La3SnO6 [R-3]
functional: HSE06, on the structure from r2SCAN
HSE06 electronic dielectric constant: 4.03

W4SiO12 [C2/c], temperature: 300
functional: DFT-HSE06
4ph share of the total scattering rate of heat-carrying phonons at 300 K (HSE06 phonon BTE): 17.7 %
phonon mean free path at 50% cumulative lattice thermal conductivity at 300 K (BTE, HSE06): 28.8 nm

ordered CuInSe0.5S1.5 [C2]
functional: DFT-HSE06
computed Eg^dir: 1.18 eV
computed band gap in the presence of spin-orbit coupling: 1.17 eV
theoretical density: 4.94 g/cm³
E_hull (compound itself excluded from the hull): 4 meV atom⁻¹
experimental value: CuInSe0.5S1.5 (alloy, I-42d): band gap = 1.3 eV (film, spray pyrolysis); CuInSe0.5S1.5 (alloy, I-42d): band gap = 1.33 eV (film, 295 K, optical transmission)

tetragonal TlInTe2, temperature: 300
functional: DFT-PBEsol
κL in the highest-conductivity direction (BTE, PBEsol, 300 K): 0.83 W m-1 K-1
κl,avg (300 K, isotopically pure, BTE, PBEsol): 0.46 W m-1 K-1
four-phonon scattering fraction for heat-carrying phonons at 300 K (BTE, PBEsol): 28.9 %
phonon mean free path at 50% cumulative lattice thermal conductivity at 300 K (BTE, PBEsol): 3.5 nm
a-axis lattice thermal conductivity at 300 K (BTE, PBEsol): 0.26 W m-1 K-1
lattice thermal conductivity along the b axis at 300 K from the Boltzmann transport equation with PBEsol: 0.26 W m-1 K-1
experimental value: thermal conductivity = 0.5 W/(m K) (295 K)

InSnTaO6(11-20) surface [P312]
functional: DFT-r2SCAN
valence band maximum below the vacuum level: 7.75 eV

FeCo2Si6 [I4/mmm]
functional: DFT-r2SCAN
flat-surface solar absorptance: 40 %
T_vis (daylight, 10 nm thick film): 56 %
−Re(ε)/Im(ε) at a wavelength of 555 nm: 0.00
reflectance at 555 nm: 31 %

SnBi2Sb2 [P3m1]
functional: r2SCAN+rVV10
theoretical density: 8.26 g/cm³
E_hull (compound itself excluded from the hull): 30 meV atom⁻¹
E_coh: 2.81 eV per atom
D(EF): 0.30 per eV per atom

Sb2Te3 [Pnma], temperature: 300
functional: Boltzmann equation in PET-MAD, on a structure that the potential relaxed and DFT didn't
wave-like tunneling fraction of κL at 300 K from the Boltzmann transport equation with a machine learning potential: 15.00 %
four-phonon scattering rate normalized to the total rate for heat-carrying phonons at 300 K (BTE with MLP force constants): 8.4 %
Λ50 at 300 K (phonon BTE, MLIP): 17.5 nm
κL along a at 300 K (MLIP, BTE): 0.68 W m-1 K-1
κph,b (300 K, MLIP + BTE): 1.62 W m-1 K-1
c-axis κ_lat at 300 K from Boltzmann transport with a machine-learned force field: 0.29 W m-1 K-1
experimental value: Sb2Te3 (R-3m): thermal conductivity = 4 W/(m K) (in the basal plane, bulk, approximate), thermal conductivity = 1.6 W/(m K) (single crystal, 2.1e+20 carriers per cm³, along c, 300 K, p-type)

ScTe [R-3m]
functional: r2SCAN+rVV10, from the Fermi surface
directionally averaged Drude plasma energy: 3.12 eV

Y2PtIn8 [P4/mmm]
functional: DFT-r2SCAN
K0: 70 GPa

Sc3C4(3 1 0) surface [Immm]
functional: DFT-r2SCAN
surface energy γ: 1.33 J/m^2

CdZn2BeTe4 [P-4m2], carriers: both
functional: DFT-HSE06
smallest HSE06 direct gap between the first and second conduction bands near the band edge (up to 5 eV): 0.23 eV
minimum effective mass of holes over all directions at the HSE06 level: 0.36 m0
mh* in the heaviest direction (HSE06): 0.58 m0
assured m*_DOS,h (HSE06): 0.35 m0
valence-band Nv*K* at the HSE06 level: 0.8
assured hole Fermi surface complexity factor (HSE06): 0.8

Ge6W8Mo3As6Te5Se2S15 [P3], temperature: 300
functional: r2SCAN+rVV10
isotope-pure κph at T = 300 K, averaged over directions (BTE, r2SCAN): 39.00 W m-1 K-1
τ_4ph⁻¹/τ_tot⁻¹ for heat-carrying modes (r2SCAN-BTE, T = 300 K): 7.3 %
MFP below which phonons contribute 50% of κ_lat at 300 K (r²SCAN, BTE): 215.4 nm

MgRu [P4/mmm]
functional: DFT-r2SCAN
remark: the magnetic order is undecided
maximum local magnetic moment: 1.37 Bohr magnetons
μ_0M_s: 0.00 T
absolute value of the spin polarization at EF: 0.00 %
energy gain of the FM state over the most stable alternative spin configuration: -2.9 meV per magnetic atom

Mo6OsGe [Pm-3]
functional: DFT-r2SCAN
E_f: -0.05 eV per atom

KZnAs [P-6m2]
functional: r2SCAN+rVV10
atomic volume: 25.9 A^3/atom
experimental value: KZnAs (P63/mmc): volume = 26.43 Å³/atom (diffraction)

Al2Si2O7 [P21/c]
functional: DFT-HSE06
magnetization M: 0.00 Bohr magnetons per atom

BaY4Ge3Si2O17 [P21/m]
functional: DFT-HSE06
computed band gap: 5.72 eV

CsZnGaTe3(0 0 1) surface [C2/c]
functional: DFT-r2SCAN
surface energy γ: 0.15 J/m^2

LuB4 [P4/mbm]
functional: DFT-r2SCAN
minimum over directions of the r2SCAN phonon-limited resistivity ρ at 300 K: 13.55 micro-ohm cm
resistivity ratio of the least conductive to the most conductive direction at the r2SCAN level: 2.04
electrical resistivity due to phonon scattering at 77 K, calculated with Ziman's formula and the r2SCAN functional: 2.62 micro-ohm cm
r2SCAN relative temperature coefficient of the electron-phonon resistivity, d(ln ρ)/dT, at 300 K: 0.448 % per K
Drude mean free time of electrons at 300 K from the r2SCAN functional: 18.7 fs
ħω_p (r²SCAN): 3.57 eV

Cs2CuCdGaS4 [Ima2]
functional: DFT-r2SCAN
magnetization M: 0.00 Bohr magnetons per atom

Ca2MoRe2O12(1 1 -2) surface [C2/c]
functional: DFT-r2SCAN
surface energy γ: 0.35 J/m^2

CrMoSe2S2 [Pmc21]
functional: DFT-HSE06
computed band gap: 0.85 eV

Mo2Be2C3 [P63/mmc]
functional: DFT-r2SCAN
theoretical density: 6.70 g/cm³
E_hull (compound itself excluded from the hull): -6 meV atom⁻¹
E_coh: 6.18 eV per atom
D(EF): 0.12 per eV per atom

Ta2Mo2O11 [C2/m]
functional: DFT-r2SCAN
atomic volume: 13.3 A^3/atom

ordered PbZr0.75Ti0.25O3 [R3m]
functional: DFT-HSE06
atomic volume: 14.1 A^3/atom

BaLaY3Si3O13(10-11) surface [P63]
functional: DFT-r2SCAN
surface energy γ: 1.25 J/m^2

Sc2Nb4C3N3 [P-3m1]
functional: DFT-r2SCAN
theoretical density: 6.68 g/cm³
E_hull (compound itself excluded from the hull): 36 meV atom⁻¹
E_coh: 7.19 eV per atom
D(EF): 0.29 per eV per atom

YOF [P-4], temperature: 300
functional: Boltzmann equation in r2SCAN
r2SCAN direction-averaged lattice thermal conductivity κL at 300 K: 1.82 W m-1 K-1
r2SCAN average phonon linewidth-to-frequency ratio at 300 K: 4.8 %
coherence fraction κC/(κP + κC) at 300 K from r2SCAN BTE calculations: 52.22 %

Ni2O3 [R-3c]
functional: r2SCAN+U
theoretical density: 6.03 g/cm³
E_hull (compound itself excluded from the hull): 56 meV atom⁻¹
D(EF): 0.30 per eV per atom
experimental value: Ni2O3 (phase not stated): density = 4.83 g/cm³

TiSeS(1 0 0) surface [F-43m]
functional: r2SCAN+rVV10
surface energy γ: 0.55 J/m^2

ScHfIr2BiTe [I-4]
functional: DFT-r2SCAN
remark: with spin-orbit coupling
E_hull (compound itself excluded from the hull): 125 meV atom⁻¹